NiBe<sub>3</sub> (Pm-3m, cubic); r2SCAN; G 74 GPa; modulus of elasticity 191 GPa
tungstia (P-3m1, trigonal); r2SCAN; G 56 GPa; modulus of elasticity 148 GPa
KZr<sub>3</sub>P<sub>2</sub>S<sub>2</sub> (R-3m, rhombohedral); r2SCAN; G 49.6 GPa; modulus of elasticity 125 GPa
Ti3Os2SnO (Fd-3m); r2SCAN; G 89 GPa; modulus of elasticity 235 GPa
Sr<sub>3</sub>LaBiSe<sub>3</sub> (I-43m, cubic); r2SCAN; G 29 GPa; modulus of elasticity 72 GPa
As<sub>2</sub>S<sub>9</sub> (R32, rhombohedral); r2SCAN; G 1 GPa; modulus of elasticity 3 GPa
Sc<sub>2</sub>HfCO<sub>2</sub> (P6<sub>3</sub>/mmc, hexagonal); LDA; G 148 GPa; modulus of elasticity 361 GPa
K<sub>33</sub>OF<sub>31</sub> (R3m, rhombohedral); r²SCAN+rVV10; G 14 GPa; modulus of elasticity 38 GPa
pyrite ferrous disulfide; r2SCAN; G 145 GPa; modulus of elasticity 331 GPa; vs experiment: shear modulus = 132.5 GPa (pyrite), Young's modulus = 286.8 GPa (pyrite, 298 K, average value)
CdGa<sub>2</sub>SiAs<sub>4</sub> (I-42m, tetragonal); r2SCAN; G 41 GPa; modulus of elasticity 103 GPa
TaPd<sub>3</sub> (Pmmn, orthorhombic); r2SCAN; G 89 GPa; modulus of elasticity 236 GPa
strontium monoxide (R-3m, rhombohedral); r2SCAN; G 52 GPa; modulus of elasticity 131 GPa; vs experiment: SrO (Fm-3m): shear modulus = 58.7 GPa; SrO (cubic, Fm-3m): Young's modulus = 143 GPa (polycrystal, 293 K)
CsY3Te4 (R-3m); r²SCAN+rVV10; G 23 GPa; modulus of elasticity 58 GPa
MgGa2SiN4 (I-42m); r2SCAN; G 111 GPa; modulus of elasticity 280 GPa
BaCr<sub>4</sub>S<sub>7</sub> (P2<sub>1</sub>/c, monoclinic); r2SCAN; G 36 GPa; modulus of elasticity 90 GPa
NiIr<sub>3</sub> (I4/mmm, tetragonal); r2SCAN; G 176 GPa; modulus of elasticity 448 GPa
MgZnSiO4 (Pnma); r2SCAN; G 72 GPa; modulus of elasticity 183 GPa
aluminium (Pm, monoclinic); r2SCAN; G 28 GPa; modulus of elasticity 72 GPa; vs experiment: Al (Fm-3m): shear modulus = 26.2 GPa (high purity, annealed); Al (fcc, Fm-3m): Young's modulus = 72 GPa (298 K)
Ca5Pd2 (C2/c); r2SCAN; G 15 GPa; modulus of elasticity 39 GPa
tricalcium dinitride (C2/m, monoclinic); r2SCAN; G 28 GPa; modulus of elasticity 73 GPa
triclinic CsZn₄Ga₃Al₂Te₃Se₉ (P1); r²SCAN+rVV10; G 23 GPa; modulus of elasticity 57 GPa
Mn<sub>3</sub>Al<sub>2</sub>Si<sub>3</sub>O<sub>12</sub> (Ia-3d, cubic); r²SCAN+U; G 95 GPa; modulus of elasticity 242 GPa; vs experiment: shear modulus = 96.3 GPa (Brillouin scattering)
Mn<sub>2</sub>Ir<sub>3</sub>PdAu (Cmmm, orthorhombic); r2SCAN; G 103 GPa; modulus of elasticity 265 GPa
Zr<sub>2</sub>MoBN<sub>2</sub> (Cmcm, orthorhombic); r2SCAN; G 178 GPa; modulus of elasticity 441 GPa